Benchmark for β-GaS

Density
- measured: 3.86 g/cm³ (298 K)
- measured: 3.75 g/cm³ (hexagonal)
- measured: 3.8 g/cm³ (hexagonal, 298 K)
- measured: 3.864 g/cm³
- calculated, vdW-DF-cx: 3.91 g/cm³
- calculated, r²SCAN+rVV10: 3.91 g/cm³
- calculated, rVV10: 3.77 g/cm³
- calculated, r²SCAN+D3(BJ): 3.933 g/cm³
- calculated, vdW-DF3-opt2: 3.88 g/cm³
- calculated, optB86b-vdW: 3.86 g/cm³
- calculated, HSE06: 3.49 g/cm³
- calculated, rev-vdW-DF2: 3.85 g/cm³
- calculated, HSE06+D3: 3.854 g/cm³
- calculated, r2SCAN: 3.75 g/cm³
- calculated, PBE+D3(BJ): 3.92 g/cm³
- calculated, r²SCAN+D4: 3.92 g/cm³
- calculated, PBE: 3.33 g/cm³

C33
- measured: 35.8 GPa (β, single crystal, Brillouin scattering)
- measured: 36.4 GPa (β, neutron scattering)
- measured: 36 GPa
- measured: 38 GPa (Brillouin scattering by Polian et al.)
- calculated, HSEsol: 10.1 GPa
- calculated, optB88-vdW: 37.8 GPa
- calculated, LAK: 64.5 GPa
- calculated, PBEsol: 10.9 GPa
- calculated, vdW-DF-cx: 32 GPa
- calculated, LDA: 36.8 GPa
- calculated, rVV10: 44.6 GPa
- calculated, r²SCAN+D4: 35.3 GPa
- calculated, MS2: 1.6 GPa
- calculated, r²SCAN+rVV10: 36.9 GPa
- calculated, r2SCAN: 13.3 GPa
- calculated, vdW-DF2: 32.5 GPa
- calculated, PBE0: 2.1 GPa
- calculated, rev-vdW-DF2: 35.9 GPa

Highest zone-center phonon (calculated without LO-TO splitting)
- measured: 357.6 cm⁻¹ (β, 298 K, A1g mode, Raman)
- calculated, r²SCAN+D3(BJ): 367.1 cm⁻¹
- calculated, SevenNet-0+D3(BJ) (machine-learned potential): 332.2 cm⁻¹
- calculated, LDA: 375.5 cm⁻¹
- calculated, vdW-DF-C09: 363.4 cm⁻¹
- calculated, rev-vdW-DF2: 354.3 cm⁻¹
- calculated, PET-OMAD-S+D3(BJ) (machine-learned potential): 367.3 cm⁻¹
- calculated, MACE-MPA-0+D3(BJ) (machine-learned potential): 356.4 cm⁻¹
- calculated, r²SCAN+D4: 366.3 cm⁻¹
- calculated, r2SCAN: 362 cm⁻¹
- calculated, HSE06+D3: 369.9 cm⁻¹
- calculated, PET-OMat-S+D3(BJ) (machine-learned potential): 356.7 cm⁻¹
- calculated, PET-MAD-S 1.6+D3(BJ) (machine-learned potential): 365.1 cm⁻¹
- calculated, HSE06+D3(BJ): 376.6 cm⁻¹
- calculated, PBEsol+D3(BJ): 378.8 cm⁻¹

Lattice constant a
- measured: 3.586 Å (GaS type)
- measured: 3.585 Å (hP8)
- calculated, vdW-DF2: 3.75 Å
- calculated, r²SCANh: 3.589 Å
- calculated, optB86b-vdW: 3.603 Å
- calculated, PBEsol: 3.568 Å
- calculated, BEEF-vdW: 3.658 Å
- calculated, optB88-vdW: 3.63 Å
- calculated, PBE: 3.63 Å
- calculated, revPBE+D3: 3.578 Å
- calculated, vdW-DF-cx: 3.583 Å
- calculated, PBE0: 3.596 Å
- calculated, LDA: 3.536 Å
- calculated, OFR2: 3.574 Å
- calculated, HSE06: 3.599 Å
- calculated, r2SCAN: 3.594 Å

Direct gap
- measured: 3.05 eV (smallest direct gap, hexagonal)
- measured: 2.8 eV (smallest direct gap, 298 K, approximate one-photon absorption edge)
- calculated, HSE06: 2.71 eV
- calculated, r2SCAN: 2.31 eV
- calculated, PBE0: 3.43 eV
- calculated, GW (G0W0@r²SCAN): 3.13 eV
- calculated, evGW0 from r²SCAN: 3.25 eV
- calculated, r²SCAN+rVV10: 2.20 eV
- calculated, GW (G0W0@PBEsol): 2.64 eV
- calculated, GW (G0W0@HSE06): 3.44 eV
- calculated, TASK, on the r²SCAN+rVV10 structure: 3.15 eV
- calculated, PBEsol: 1.67 eV
- calculated, PBEsol+D3(BJ): 1.60 eV
- calculated, PBE: 1.65 eV
- calculated, LDA: 1.51 eV
- calculated, GLLB-SC: 2.82 eV

Electronic dielectric constant
- measured: 6.7 (hexagonal, in the basal plane)
- measured: 5.3 (hexagonal, along c)
- measured: 6.54 (beta, hexagonal layered, single crystal, in the basal plane, 300 K, refractive index dispersion from transmission and reflection)
- measured: 7.2 (in the basal plane, at 295 K, by far-infrared transmission, on a single crystal)
- calculated, PBE0: 4.89
- calculated, HSE06: 5.7
- calculated, HSE06+D3: 5.89
- calculated, r²SCAN, on the r²SCAN+D4 structure: 5.83
- calculated, HSEsol: 5.48
- calculated, r2SCAN: 5.86
- calculated, r²SCAN+D3: 5.85
- calculated, LDA: 6.78
- calculated, r²SCAN+rVV10 with independent particles and HSE06's gap: 6.17
- calculated, r²SCAN+rVV10 with independent particles and r²SCAN+rVV10's gap, on the r²SCAN+rVV10 structure: 6.62
- calculated, r²SCAN+rVV10 shifted to the HSE06 gap: 6.17
- calculated, PBE: 5.29
- calculated, r²SCAN, on the r²SCAN+rVV10 structure: 5.86
- calculated, PBEsol: 6.2